Calculated properties

Calculations on MgBe2P2 (space group P-3m1) with DFT-PBE yield a computed E_gap of 0.51 eV. Calculations on a (110) thin film of BiNa (about 12 Å thick ({100} on the underlying cubic axes), with Ag for the outermost Na) with DFT-r2SCAN yield a computed E_gap of 0.00 eV. Calculations on HfO6SnSr2 (space group P4/m) with DFT-PBE yield a computed E_gap of 2.95 eV. Calculations on MnCoPtNi (space group Pmm2) with DFT (LDA) yield a computed E_gap of 0.00 eV. With PBE+D3(BJ), we obtain for a freestanding sheet of S4Ta2Zn (space group P-3m1) (1 layer) a computed E_gap of 0.22 eV. Calculations on a (1 1 1) slab of Ag (7.0 Å film) with PBE+D3(BJ) yield a computed E_gap of 0.00 eV. Measurements on bulk Ag (Fm-3m) find a band gap of 0 eV (a metal, no gap). Calculations on AsPTe3 (space group C2/m) with r2SCAN+D3(BJ) yield a computed E_gap of 0.34 eV. Calculations on a freestanding sheet of 3R-MoS2 (3 layers) with non-SCC DFTB+LJ (tight binding) yield a computed E_gap of 1.87 eV.